{"compound": "aluminum orthoborate", "space_group": "P2_1/c", "system": "temperature: 300", "method": "PET-MAD, anharmonic (SCPH), static frequency at 300 K, on a structure that the potential relaxed and DFT didn't", "static frequency of the lowest Γ-point optical phonon at 300 K from SCPH with a machine-learned potential [cm^-1]": 198}
{"compound": "TaI2Cl3", "space_group": "Pmmn", "method": "HSE06", "calculated Eg (direct) [eV]": 3.02}
{"compound": "Ti2CO", "space_group": "I4_1/amd", "method": "r2SCAN", "modulus of elasticity in shear [GPa]": 168.5, "Young's modulus [GPa]": 410}
{"compound": "ThSiO4", "space_group": "I41/amd", "method": "r²SCAN0", "atomic volume [Å3/atom]": 13.3, "experiment": "volume 13.43 Å³/atom (diffraction)"}
{"compound": "LuZrB8", "space_group": "Cmmm", "system": "spin-restricted", "method": "r2SCAN", "density ρ [g/cm^3]": 6.14, "E_coh per atom [eV/atom]": 6.47, "total density of states (TDOS) at EF [per eV per atom]": 0.16}
{"compound": "SrLaFeGeO6", "space_group": "Cm", "method": "r²SCAN+U", "density ρ [g/cm^3]": 6.43}
{"compound": "sodium yttrium carbonate", "space_group": "P2", "method": "r2SCAN", "E_form [eV/atom]": -2.23}
{"compound": "La2MgN", "space_group": "Cmcm", "method": "r2SCAN", "net magnetization [μB/atom]": 0.00}
{"compound": "MgZnSe2", "space_group": "I-42d", "method": "DD-RSH-CAM with spin-orbit coupling", "calculated energy gap [eV]": 3.65}
{"compound": "Ag2FeO4", "space_group": "Fddd", "method": "r²SCAN+U", "atomic volume [Å3/atom]": 13.2}
{"compound": "KAu3Sn3", "space_group": "Pmmn", "method": "PBE", "atomic volume [Å3/atom]": 25.3, "experiment": "volume 23.64 Å³/atom (293 K, diffraction)"}
{"compound": "Tl2Cd3PoTe3", "space_group": "P-3m1", "method": "r²SCAN+rVV10", "atomic volume [Å3/atom]": 34.6}
{"compound": "CaTi2Se4", "space_group": "C2/m", "method": "r2SCAN", "density ρ [g/cm^3]": 4.63, "signed distance to the hull of all other phases (positive above) [meV/atom]": 38, "E_coh per atom [eV/atom]": 4.68, "total density of states (TDOS) at EF [per eV per atom]": 0.24}
{"compound": "Cs3CoI5", "space_group": "P6_3", "method": "PBE", "density ρ [g/cm^3]": 3.74, "signed distance to the hull of all other phases (positive above) [meV/atom]": 10, "E_coh per atom [eV/atom]": 2.61}
{"compound": "rhodium monohydride", "space_group": "Fm-3m", "system": "spin-restricted", "method": "PBE", "E_form [eV/atom]": 0.06}
{"compound": "Fe6PtGa", "space_group": "P4/mmm", "method": "r2SCAN", "density ρ [g/cm^3]": 9.83, "signed distance to the hull of all other phases (positive above) [meV/atom]": 65, "E_coh per atom [eV/atom]": 4.68, "total density of states (TDOS) at EF [per eV per atom]": 0.58}